{"compound": "C4H6CdClN3O3S", "space_group": "No. 2", "method": "r²SCAN+rVV10", "theoretical band gap Eg [eV]": 5.15}
{"compound": "As2Cs2O6Zr", "space_group": "No. 164", "method": "HSE06 hybrid DFT", "theoretical band gap Eg [eV]": 4.38}
{"compound": "ZrTiSi", "space_group": "I4/mmm", "method": "r2SCAN meta-GGA", "theoretical band gap Eg [eV]": 0.00}
{"compound": "CsRb2HgF5", "space_group": "I4/mcm", "method": "r2SCAN meta-GGA", "theoretical band gap Eg [eV]": 2.47}
{"compound": "Pt2SiY", "space_group": "No. 62", "method": "r2SCAN meta-GGA", "theoretical band gap Eg [eV]": 0.00}
{"compound": "BeCrS7Y3", "space_group": "No. 173", "method": "HSE06 hybrid DFT", "theoretical band gap Eg [eV]": 2.12}
{"compound": "LaO6Y3", "space_group": "No. 206", "method": "HSE06 hybrid DFT", "theoretical band gap Eg [eV]": 5.48}
{"compound": "LiScW2O8", "space_group": "C2/c", "method": "HSE06 hybrid DFT", "theoretical band gap Eg [eV]": 4.91}
{"compound": "Ga2Rh4Y", "space_group": "No. 62", "method": "r2SCAN meta-GGA", "theoretical band gap Eg [eV]": 0.00}
{"compound": "HgSiSe2", "space_group": "I4/mcm", "method": "HSE06 hybrid DFT", "theoretical band gap Eg [eV]": 0.00}
{"compound": "orthorhombic SiP2", "space_group": "Pbam", "method": "HSE06 hybrid DFT", "theoretical band gap Eg [eV]": 1.87, "expt.": "optical gap 1.89 eV (300 K, optical absorption)"}
{"compound": "Ba2CeO6Po", "space_group": "No. 148", "method": "HSE06 hybrid DFT", "theoretical band gap Eg [eV]": 2.80}
{"compound": "Cs2BeSnTe4", "space_group": "Fddd", "method": "r²SCAN+rVV10", "theoretical band gap Eg [eV]": 1.34}
{"compound": "Ba3ClN5OSi3", "space_group": "No. 9", "method": "HSE06 hybrid DFT", "theoretical band gap Eg [eV]": 2.78}
{"compound": "Sb2SiTi6", "space_group": "No. 189", "method": "r2SCAN meta-GGA", "theoretical band gap Eg [eV]": 0.00}
{"compound": "Lu2PbSe4", "space_group": "No. 62", "method": "HSE06 hybrid DFT", "theoretical band gap Eg [eV]": 2.35}
{"compound": "Cu2HgSe2SiTe2", "space_group": "No. 5", "method": "HSE06 hybrid DFT", "theoretical band gap Eg [eV]": 0.84}
{"compound": "Br6Cu2Sb", "space_group": "No. 12", "method": "HSE06 hybrid DFT", "theoretical band gap Eg [eV]": 0.00}
{"compound": "Mg2Al3TiS8", "space_group": "R-3m", "method": "r2SCAN meta-GGA", "theoretical band gap Eg [eV]": 0.54}
{"compound": "Ge3LaPt2", "space_group": "No. 139", "method": "r2SCAN meta-GGA", "theoretical band gap Eg [eV]": 0.00}
{"compound": "As2Sb", "space_group": "No. 12", "method": "HSE06 hybrid DFT", "theoretical band gap Eg [eV]": 0.00}
{"compound": "Na2GeTeO6", "space_group": "P-31c", "method": "HSE06 hybrid DFT", "theoretical band gap Eg [eV]": 4.86}
{"compound": "Br8KPb2Y", "space_group": "No. 10", "method": "HSE06 hybrid DFT", "theoretical band gap Eg [eV]": 3.90}
{"compound": "Br2GeTbY", "space_group": "No. 156", "method": "HSE06 hybrid DFT", "remark": "4f levels left out", "theoretical band gap Eg [eV]": 0.45}
{"compound": "INdO", "space_group": "No. 129", "method": "HSE06 hybrid DFT", "remark": "4f levels left out", "theoretical band gap Eg [eV]": 4.66}
{"compound": "Br2Cl2Cs2Pd", "space_group": "No. 65", "method": "r²SCAN+rVV10", "theoretical band gap Eg [eV]": 1.71}
{"compound": "Br8Co2Ir", "space_group": "No. 2", "method": "r²SCAN+U+rVV10", "theoretical band gap Eg [eV]": 0.00}
{"compound": "RhIrAsO6", "space_group": "P-31c", "method": "HSE06 hybrid DFT", "theoretical band gap Eg [eV]": 0.00}
{"compound": "Cl3CuFTl2", "space_group": "No. 65", "method": "HSE06 hybrid DFT", "theoretical band gap Eg [eV]": 2.50}
{"compound": "CoFe2Ni3", "space_group": "No. 65", "method": "r2SCAN meta-GGA", "theoretical band gap Eg [eV]": 0.00}
{"compound": "ordered NbW1.5Mo0.5", "space_group": "No. 74", "method": "r2SCAN meta-GGA", "theoretical band gap Eg [eV]": 0.00}
{"compound": "Bi4CaCu3O12", "space_group": "No. 204", "method": "HSE06 hybrid DFT", "theoretical band gap Eg [eV]": 0.00}